DFT results

r2SCAN+rVV10 predicts that PbBr2Cl2 (C2/m) has a static dielectric constant of 20.6.

r2SCAN+D4 predicts that Hg3(SCN)2 (C2/m) has a static dielectric constant of 12.6.

r²SCAN predicts that Li5H4F (R3m) has a static dielectric constant of 5.5.

HSE06 gives PbWO4 (P2/c) a static dielectric constant of 23.8. Experiment gives PbWO4 (I41/a) a static permittivity of 21.4 (ceramic, microwave frequency).

r²SCAN predicts that KTaSe2 (P63/mmc) has a static dielectric constant of 12.0.

r2SCAN+rVV10 predicts that Na2ZrCl6 (sodium hexachlorozirconate(IV)) (P21/c) has a static dielectric constant of 7.1.

r2SCAN+D4 predicts that Ho5O7Cl (R-3m) has a static dielectric constant of 13.7.

r²SCAN predicts that NaAuTe (Pnma) has a static dielectric constant of 9.6.

r2SCAN+rVV10 predicts that PbSb2Te4 (R-3m) has a static dielectric constant of 156.8.

r2SCAN+rVV10 gives KAs4O6(N3) (P6/mmm) a static dielectric constant of 10.1.

r²SCAN gives Na4Zr2Si3O12 (R-3c) a static dielectric constant of 11.9.

r²SCAN gives KMgSb (P4/nmm) a static dielectric constant of 11.0.

r²SCAN predicts that NaLuO2 (R-3m) has a static dielectric constant of 13.4.

r²SCAN predicts that SmVO4 (samarium orthovanadate) (I41/a) has a static dielectric constant of 15.0. As measured, SmVO4 (I41/amd) has a static permittivity of 11.7 (polycrystal, 96% dense, microwave dielectric measurement).

r²SCAN predicts that double perovskite lanthanum magnesium titanate has a static dielectric constant of 32.0. As measured, it has a static permittivity of 28.4 (powder, Hakki-Coleman microwave resonator).

HSE06 gives Ba(N3)2 (barium diazide) (R-3m) a static dielectric constant of 8.9. When Ba(N3)2 (P21/m) is measured, the static permittivity is 7.7.

HSE06 gives orthorhombic calcium zirconium trioxide a static dielectric constant of 37.7. Measurements on CaZrO3 (Pnma) find a static permittivity of 28 (ceramic, 293 K, at 5 GHz).

r²SCAN predicts that AgScS2 (R-3m) has a static dielectric constant of 29.4.

r²SCAN predicts that Cs2MgHfO4 (I-4) has a static dielectric constant of 10.8.

r²SCAN predicts that Pr2ScRhO6 (Pmc21) has a static dielectric constant of 20.7.

r²SCAN gives HgSiF6 (mercuric fluorosilicate) (R-3) a static dielectric constant of 6.8.

r²SCAN gives WOBr3 (tungsten(V) oxytribromide) (C2/m) a static dielectric constant of 64.9.

r2SCAN+rVV10 gives BiInTe3 (R3m) a static dielectric constant of 23.6.

r2SCAN+rVV10 gives RbK2Ba3P3 (Amm2) a static dielectric constant of 35.1.

r2SCAN+rVV10 predicts that CsPb3LaTe5 (R3m) has a static dielectric constant of 22.2.

r2SCAN+rVV10 predicts that Rb2AgNbTe4 (Fddd) has a static dielectric constant of 8.6.

r²SCAN predicts that Sr3WO6 (tristrontium tungstate) (P21/c) has a static dielectric constant of 20.5.

r²SCAN predicts that YAg3(CN)6 (R-3m) has a static dielectric constant of 3.7.

r2SCAN+rVV10 predicts that Tl4CaBr6 (C2/m) has a static dielectric constant of 11.0.

r²SCAN predicts that Sr3LuAlO6 (R-3c) has a static dielectric constant of 14.0.

r²SCAN predicts that LiBa2TcO6 (Fm-3m) has a static dielectric constant of 27.6.

PBEsol gives Sb2S3 (antimony(III) sulfide) (P21/m) a static dielectric constant of 72.5. When Sb2S3 (stibnite, Pnma) is measured, the static permittivity is 180 (along c, 298 K, at 1 kHz).